Computed values

Calculations on an isolated sheet of GaTe (gallium telluride) (+0.8% equibiaxial in-plane strain) with DFT (LDA) yield a directionally averaged hole effective mass (harmonic mean) of 1.803 mₑ, an energy relative to the unstrained structure of 1.168 meV atom⁻¹ and a mean normal membrane stress (tension positive) of 0.648 N/m. Calculations on AlB3P4 [Imm2] with HSE06@PBE yield a computed E_g of 1.1 eV. Calculations on monoclinic SnSi₃O₈ [#5] with rigid-ion Morse (force field) yield an arithmetic mean of the Voigt and Reuss shear moduli of 21.62 GPa and an E_Hill of 37.57 GPa. Calculations on tetragonal MoSiC₂ [#115] (under biaxial strain of +3% in the (001) plane) with PET-OMat-S (machine-learned potential) yield an energy relative to the unstrained structure of 13.49 meV atom⁻¹ and an average in-plane normal stress (+ tensile, − compressive) of 5.664 GPa. Calculations on monoclinic Ga₃PNSb [#8] with DFT-PBEsol yield a near-Fermi-level density of states (DOS, window half-width ≈ 0.2 eV) of 0.124 states/eV per atom. With DFT-PBEsol, we obtain for orthorhombic GaCl₂ (gallium dichloride) [#52] a V/N of 27 Å^3/atom. In the lab, GaCl2 (Pnna) shows a volume of 27.92 Å³/atom (diffraction). Calculations on tetragonal Zr₃TiO₈ [#121] (+2% biaxial strain in (110), no Poisson relaxation) with rigid-ion Morse (force field) yield an energy relative to the unstrained structure of 12.41 meV atom⁻¹ and an average in-plane normal stress (+ tensile, − compressive) of 8.250 GPa. With DFT-PBEsol, we obtain for rhombohedral RuFe₃Si₄ [#146] an enthalpy of formation of -0.6 eV per atom. Calculations on CrAsPO7 [P21] with PBE+U yield an enthalpy of formation of -2.1 eV per atom. Calculations on rhombohedral Cd₂SeTe [#166] (+2.4% biaxial strain in (0001), no Poisson relaxation) with DFT-PBEsol yield a computed E_g of 0.0 eV. Calculations on an isolated sheet of NiFePBr (uniaxial strain of +1.6% in the sheet plane, transverse to the shortest primitive vector, no Poisson relaxation) with PET-OMat-S (machine-learned potential) yield an energy relative to the unstrained structure of 1.362 meV atom⁻¹ and a 2D uniaxial stress σ (positive in tension) of 0.842 N/m. With DFT-PBEsol, we obtain for rhombohedral AuAgTl₆ [#166] (remark: doubtful: it includes the strain energy of another functional's geometry) an enthalpy of formation of 0.1 eV per atom. With DFT (r2SCAN), we obtain for chalcopyrite copper indium diselenide (under biaxial strain of +1.5% in the (001) plane) an energy relative to the unstrained structure of 2.083 meV atom⁻¹ and an average in-plane normal stress (+ tensile, − compressive) of 0.903 GPa. Calculations on orthorhombic IF₃ (iodine trifluoride) [#36] with WC yield a computed minimum direct band gap of 1.841 eV. With DFT (r2SCAN), we obtain for monoclinic CaBaHfZrO₆ [#6] ([100] axis strained uniaxially by +2%) a V/N of 14 Å^3/atom. With DFT-PBEsol, we obtain for MnB2VO6 [R-3] (+3.38% shear strain between [11-20] and [1-100]) a computed E_g of 0.0 eV. Calculations on β-quartz silica (+3% biaxial strain in (101̄0), no Poisson relaxation) with DFT-PBE yield an average in-plane normal stress (+ tensile, − compressive) of 8.587 GPa. With PBEsol+D3(BJ), we obtain for Mg5S4Se [I-4m2] a directionally averaged hole effective mass (harmonic mean) of 0.999 mₑ. With DFT-PBE, we obtain for tetragonal YTaO₄ (yttrium tantalate) [#115] (at a pressure of 4 GPa) a relative volume change of -2.300 %. Calculations on a sheet of NaBiCl4 with PBEsol+D3 yield an ionization energy of 7.5 eV. Calculations on tetragonal HfZrGe₂O₈ [#89] with DFT-PBEsol yield a computed E_g of 3.7 eV. Calculations on orthorhombic Pd₂Si (palladium silicide) [#58] with PET-MAD-S 1.6 (machine-learned potential) yield an enthalpy of formation of -0.5 eV per atom. Measurements on Pd2Si (P-62m) find a formation enthalpy of -240 kJ/mol, or -0.828 eV/atom (298 K). With DFT (r2SCAN), we obtain for rhombohedral Sc₆InN₇ [#166] a computed minimum direct band gap of 1.544 eV. Calculations on hexagonal Er₂RuNi₃ [#194] with DFT-PBE yield a V/N of 16 Å^3/atom.